We ran DFT-r2SCAN on Ga3AlAs3Sb (Cm) (+1.6% uniaxial strain along [001]) and found that its largest As–ligand distance in the first coordination shell is 2.519 angstrom and its mean lateral strain ε_lat is -0.348 %.

When CuGaI₄ (I4̄, tetragonal) is calculated with DFT-PBEsol, the lattice parameter a is 6.125 angstrom, the lattice parameter c is 11.34 angstrom, the mass density is 5.003 g/cm³, the mean nearest-neighbour distance is 2.573 angstrom, the smallest first-neighbour distance of copper is 2.571 angstrom and the largest Cu–ligand distance in the first coordination shell is 2.571 angstrom. In the lab, CuGaI4 (I-4) shows a = 6.123, c = 11.497 Å (diffraction).

When AlGa₃O₆ (Cm, monoclinic) is calculated with PBE0@PBE, the calculated electronic band gap is 5.21 eV. When Al0.5Ga1.5O3 (alloy, monoclinic beta, C2/m) is measured, the band gap is 5.15 eV (film, XPS energy loss onset).

We ran HSE06@PBE on a 2D form of antimony sulfide (uniaxially strained by +1.6% along a shortest lattice vector) and found that its IP is 6.24 eV.

We ran TPSS on ScTlS₂ (P6₃/mmc, hexagonal) (under biaxial strain of -1.2% in the (101̄0) plane) and found that its hole conductivity effective mass (directional harmonic mean) is 0.324 m_0, its strain energy is 2.721 meV atom⁻¹ and its average of the two in-plane principal stresses (tension taken as positive) is -1.377 GPa.

When Ba3ZrTi2O9 (Amm2) (-3% uniaxial strain along [100], other dimensions held) is calculated with rigid-ion Morse (force field) (remark: doubtful), the strain energy is 11.94 meV atom⁻¹ and the axial stress under uniaxial loading (tensile positive) is -10.03 GPa.

When Hf₂ZrCAs (R3m, rhombohedral) is calculated with DFT-PBEsol, the near-Fermi-level density of states (DOS, window half-width ≈ 0.2 eV) is 0.566 states/eV per atom.

When a 2D form of CdZnCl₄ (both in-plane lattice constants changed by +2%) is calculated with DFT-PBE, the EA is 4.07 eV.

We ran PET-OMAD-S (machine-learned potential) on PdHfO3 (R-3) (+1% uniaxial strain along [0001]) and found that its cell volume per atom is 12.3 A^3/atom.

When vacancy-ordered double perovskite potassium hexabromoplatinate is calculated with DFT-PBE, the mass density is 4.235 g/cm³, the mean nearest-neighbour distance is 2.776 angstrom, the lattice parameter a is 10.57 angstrom and the mean distance d_avg of the 6 nearest atoms from the Pt site is 2.500 angstrom. When it is measured, the density is 4.66 g/cm³ (297 K) and a = 10.293 Å (K2PtCl6 type).

We ran DFT-PBE on ScInN₂ (R3̄m, rhombohedral) (P = 8 GPa) and found that its calculated minimum direct energy gap is 2.652 eV.

When Ag₂CuClBr₂ (P3m1, trigonal) is calculated with PW91 (remark: doubtful: the gap is so narrow that the bands may be crossed or inverted), the calculated minimum direct energy gap is 0.106 eV.

When a 2D form of NbReS₄ is calculated with DFT-PBE, the IP is 5.73 eV.

We ran DFT-PBEsol on HfWO₄ (Pc, monoclinic) and found that its near-Fermi-level density of states (DOS, window half-width ≈ 0.4 eV) is 0.363 states/eV per atom.

When zinc blende aluminum nitride (under biaxial strain of +2.25% in the (111) plane) is calculated with HSE06@PBE, the calculated minimum direct energy gap is 4.967 eV. Experiment gives AlN (F-43m) a smallest direct gap of 5.93 eV (film, spectroscopic ellipsometry).

We ran DFT-PBEsol on KBe₂BO₃F₂ (R32, rhombohedral) (P = 10 GPa) and found that its hole conductivity effective mass (directional harmonic mean) is 2.567 m_0.

We ran DFT-PBEsol on Sc2InAlO6 (R3) (+2% biaxial strain in the (0001) plane) and found that its cell volume per atom is 11.2 A^3/atom.

When Mn₃Co₃GaGe (P4mm, tetragonal) (+2% uniaxial strain parallel to [001]) is calculated with DFT-PBEsol, the lattice parameter a is 3.779 angstrom, the lattice parameter c is 6.409 angstrom, the mass density is 8.782 g/cm³, the mean nearest-neighbour distance is 2.439 angstrom, the smallest first-neighbour distance of cobalt is 2.418 angstrom and the largest Co–ligand distance in the first coordination shell is 2.674 angstrom.

We ran DFT-r2SCAN on KInHf₂O₆ (P4/mmm, tetragonal) and found that its average electron effective mass is 0.37 m_0.

We ran DFT-PBEsol on KH₂PO₃Te (Cm, monoclinic) (remark: doubtful) and found that its hole conductivity effective mass (directional harmonic mean) is 1.634 m_0.

We ran DFT-PBEsol on Cu2ZnSnS4 (I-42m) (+2.25% shear strain between [110] and [001]) and found that its mean nearest-neighbour distance is 2.303 angstrom, its smallest first-neighbour distance of tin is 2.438 angstrom and its largest Sn–ligand distance in the first coordination shell is 2.449 angstrom.

When Hf2GeSiO8 (Cmm2) is calculated with PBE0@PBE, the calculated electronic band gap is 5.43 eV.

We ran DFT-r2SCAN on Cu₂Ag₃Sn (Amm2, orthorhombic) (P = 1.5 GPa) and found that its lattice parameter a is 4.549 angstrom, its b-axis lattice constant is 3.006 angstrom, its lattice parameter c is 14.33 angstrom, its mass density is 9.653 g/cm³, its mean nearest-neighbour distance is 2.656 angstrom and its average distance from the Ag site to its first coordination shell is 2.867 angstrom.

We ran PET-OMat-S (machine-learned potential) on zirconium dioxide (P4₂/nmc, tetragonal) (under +1.5% shear between [001] and [100]) and found that its strain energy is 0.127 meV atom⁻¹ and its τ is 0.252 GPa.

We ran PBE+D3(BJ) on WTaS4 (P-6m2) (remark: without LO-TO splitting) and found that its highest phonon wavenumber at q = 0 (without LO–TO splitting) is 418 cm^-1.

When FeIr (R3̄m, rhombohedral) (under biaxial strain of +3% in the (0001) plane) is calculated with DFT-r2SCAN, the magnetic moment per atom is 0.00 Bohr magnetons per atom.

We ran DFT-PBEsol on body-centered cubic nickel (remark: doubtful: the cell is unstable against strain in DFT) and found that its elastic constant C11 is 159.6 GPa, its elastic constant C12 is 249.3 GPa and its elastic constant C44 is 173.3 GPa.

When Ag3LiZn2S4 (Imm2) (at 5 GPa) is calculated with GLLB-SC, the hole conductivity effective mass (directional harmonic mean) is 0.455 m_0.

When Cs₂SnGeI₆ (P4/m, tetragonal) (-2% uniaxial strain parallel to [100]) is calculated with PET-OMAD-S (machine-learned potential), the cell volume per atom is 42.1 A^3/atom.

We ran DFT-PBEsol on TiSiC₂ (R3m, rhombohedral) (+1.6% uniaxial strain parallel to [112̄0]) (remark: doubtful) and found that its average electron effective mass is 0.77 m_0.

When NaLaZr₂O₆ (Pmm2, orthorhombic) is calculated with RPBE (remark: doubtful: it includes the strain energy of another functional's geometry), the formation enthalpy is -3.01 eV per atom.

When rutile tin dioxide is calculated with WC, the calculated electronic band gap is 0.54 eV. When it is measured, the band gap is 3.5 eV (approximate).